Calculated properties

When undoped BaZrO3 (Pm-3m) is measured, the band gap is 4.93 eV (powder, diffuse reflectance). We ran DFT-HSE06 on Zr-site Ta (TaZr) in BaZrO3 (Imma, orthorhombic) (1 out of 8) and found that its calculated widest gap near the Fermi level is 4.492 eV and its calculated gap between filled and empty levels is 0.000 eV.